compound & space group & case & method & remark & result & experiment \\
\hline
Ga4B2P5Sb & P3m1 & neutral Ga vacancy (site 1 of 4), 36-atom cell & PBE & - & average outward movement of the atoms coordinating the defect site -0.334 Å; largest atomic shift in the host crystal 0.350 Å & - \\
GaAlNAs & P3m1, no. 156 & neutral arsenic on the gallium site, 36-atom supercell & PBEsol & - & average DOS within approximately ±0.4 eV of the Fermi level 0.104 states/eV per atom & - \\
HfTiSi4 & F222 & (110) surface, 4.3 Å film & PBE & - & surface energy 1.8 J/m² & - \\
NbMoWS$_{6}$ & P1, no. 1 & - & vdW-DF & doubtful: it includes the strain energy of another functional's geometry & ΔE$_{f}$ -1.0 eV/atom & - \\
BaSrHf2O6 & Cmmm & neutral Sr interstitial, 30-atom cell & BLYP & - & maximum atom-resolved spin moment 0.000 μ_B & - \\
NbVO$_{5}$ & Cc, no. 9 & - & PBE & - & lattice parameter a 12.44 Å; cell parameter along the b axis 4.841 Å; lattice parameter c 5.589 Å; β angle of the conventional unit cell 103.9 deg & - \\
TaNb$_{3}$P$_{4}$ & C2, no. 5 & - & LDA & - & ΔE$_{f}$ -1.1 eV/atom & - \\
monoclinic ZrO2 & P21/c & - & mBJ & - & calculated largest energy gap near the Fermi level 4.596 eV; calculated energy of the lowest unoccupied state relative to the highest occupied state 4.596 eV & band gap 5.5 eV \\